Calculated properties

crystal  symmetry  system  method  remark  result  measured
La2NbO8Ta  P2  uniaxial strain ε = +0.5% along [001]  AM05  -  theoretical minimum vertical band gap 3.645 eV  -
AsBrMg2  R3m  -  DFT (LDA)  -  volumetric mass density 3.094 g cm⁻³; mean nearest-neighbour (NN) spacing 2.536 Å; length of lattice vector a 4.338 Å; unit-cell edge length c 20.09 Å; Mg-site bond distance averaged over the first neighbor shell 2.602 Å  -
BaO6PbZr2  Pmm2  -  SevenNet-l3i5 (machine-learned potential)  -  bulk modulus 125 GPa  -
I2LiTl  P4/mmm  -  DFT-PBEsol  -  minimum optical phonon frequency ω_min at the Γ point (imaginary modes negative) -123.6 1/cm  -
InAlO3  P63/mmc  +0.75% biaxial strain in the (0001) plane  DFT-r2SCAN  -  length of lattice vector a 3.277 Å; unit-cell edge length c 11.81 Å; volumetric mass density 5.739 g cm⁻³; mean nearest-neighbour (NN) spacing 1.937 Å; shortest O nearest-neighbour distance 1.871 Å; maximum first-shell bond length around oxygen 1.892 Å  -
HfTiO4 (hafnium titanate)  Pmmm  uniaxial strain ε = +0.75% along [010]  DFT-r2SCAN  -  direction-averaged hole mass mh (harmonic mean) 2.216 m_e; strain energy 0.757 meV/atom; uniaxial tensile stress (negative in compression) 3.139 GPa  -
GaSe (gallium selenide)  P63/mmc  under biaxial strain of +3% in the (11-20) plane  DFT-PBE  -  mean atomic volume 22.5 Å^3/atom  unstrained GaSe (P-6m2): volume = 24.14 Å³/atom (diffraction)
ZrSn2S3Se3  P3m1  -  PBE+D3(BJ)  -  volumetric mass density 5.143 g cm⁻³; mean nearest-neighbour (NN) spacing 2.626 Å; length of lattice vector a 3.731 Å; unit-cell edge length c 17.73 Å; average distance from the Zr site to its 6 nearest neighbors 2.631 Å  -
Sr2ZrCrO6  P4/mmm  -  DFT-PBEsol  -  mean atomic volume 12.6 Å^3/atom  -
Pt3Si4Zr  Pm  -  DFT-PBEsol  -  length of lattice vector a 5.688 Å; b-axis lattice constant 3.624 Å; unit-cell edge length c 6.181 Å; volumetric mass density 10.28 g cm⁻³; mean nearest-neighbour (NN) spacing 2.473 Å; conventional unit-cell parameter β 90.09 degrees  -
Hg2Te3Zn  C2  -  DFT (LDA)  -  effective mass of electrons 0.23 m_e  -
MgZn4S3Se2  R3m  -  DFT-HSE06  -  theoretical minimum vertical band gap 2.889 eV  -
InGa5P6  Cm  +3.6% shear strain between [100] and [001]  DFT-PBE  -  theoretical E_gap 1.05 eV  -
NbS2Se2W  P-6m2  under biaxial strain of +2% in the (0001) plane  GFN1-xTB (tight binding)  -  D(E) averaged from about 0.2 eV below to about 0.2 eV above EF 0.844 states/eV per atom; strain energy 7.518 meV/atom; mean in-plane normal stress in the tension-positive convention 3.264 GPa  -
GeSi  C2/m  under biaxial strain of -0.75% in the (100) plane  DFT-PBE  -  effective mass of electrons 0.28 m_e  -
HfO8Zr3  Cmmm  keeping the HfTi3O8 lattice  DFT-PBEsol  doubtful  effective mass of electrons 0.65 m_e  -
chalcopyrite magnesium silicon arsenide  -  -  DFT-PBEsol  -  mean atomic volume 23.3 Å^3/atom  -
GePdPt3Si3  Pm  -  DFT-r2SCAN  -  length of lattice vector a 5.657 Å; b-axis lattice constant 3.594 Å; unit-cell edge length c 6.043 Å; volumetric mass density 11.47 g cm⁻³; mean nearest-neighbour (NN) spacing 2.433 Å; conventional unit-cell parameter β 90.12 degrees  -
wurtzite CdTe  P63mc  -  MACE-MPA-0 (machine-learned potential)  -  G_VRH 11.72 GPa; Hill Young's modulus EH 31.44 GPa; C11 49.77 GPa; C12 28.59 GPa; C13 20.29 GPa; C33 60.01 GPa  CdTe (F-43m): shear modulus = 14.2 GPa, Young's modulus = 36.5 GPa
C6GeSi5  P3m1  +3% axial strain along [11-20] at fixed cross-section  DFT-PBE  -  direction-averaged hole mass mh (harmonic mean) 0.591 m_e  -
Al2GaInO6  P-3m1  -  DFT-PBEsol  -  enthalpy of formation -2.42 eV per atom  -
ZrN (zirconium nitride)  Fm-3m  at p = 9 GPa  DFT-PBEsol  -  length of lattice vector a 4.506 Å; volumetric mass density 7.638 g cm⁻³; mean nearest-neighbour (NN) spacing 2.253 Å; average distance from the Zr site to its 6 nearest neighbors 2.253 Å  ZrN (B1, Fm-3m) at ambient pressure: density = 7.3 g/cm³ (X-ray); ZrN (NaCl type, Fm-3m) at ambient pressure: a = 4.567 Å
LaLuO3  P3m1  on the lattice of LaScO3  PW91  doubtful  effective mass of electrons 1.27 m_e  -
SnSi3O8  P1  -  DFT-r2SCAN  doubtful  direction-averaged hole mass mh (harmonic mean) 3.412 m_e  -
KScAu2Al2  Cm  -  DFT-PBE  -  theoretical E_gap 0.00 eV  -
Ba3Zr2S7  I4/mmm  -2.4% biaxial strain in the (001) plane, other dimensions held  HSEsol  -  theoretical minimum vertical band gap 1.405 eV  unstrained Ba3Zr2S7 (P42/mnm): band gap = 1.28 eV (single crystal, 295 K, photoluminescence peak)
rhombohedral bismuth  -  -  DFT-PBE  doubtful  D(E) averaged from about 0.2 eV below to about 0.2 eV above EF 0.078 states/eV per atom; intraband plasma frequency ωp (E ∥ c) 1.844 eV; ρ × λ (directional average) 85.96 10⁻¹⁶ Ω m²; out-of-plane (c-axis) ρλ product 112.1 10⁻¹⁶ Ω m²  -
Re2MoO9  P4/mmm  -  DFT (LDA)  -  mean atomic volume 13.2 Å^3/atom  -
N2Se2VW  P4/mmm  under biaxial strain of -3% in the (001) plane  PBE+D3(BJ)  doubtful: the average over energy may be far from the value at the Fermi level itself, and can even change the other way  D(E) averaged from about 0.2 eV below to about 0.2 eV above EF 0.652 states/eV per atom; spin polarization near the Fermi level 6.40 %  -
Al3InP4  P-43m  uniaxial strain ε = -0.5% along [001]  DFT-PBEsol  -  mean atomic volume 21.6 Å^3/atom  -
Ge2N4Si  Cc  under biaxial strain of -0.75% in the (001) plane  DFT-PBEsol  -  maximum first-shell bond length around nitrogen 1.870 Å; relative change in the (001) interplanar spacing 0.460 %  -
BaHf3O9Sr2  P-3m1  -  DFT-PBEsol  -  effective mass of electrons 0.46 m_e  -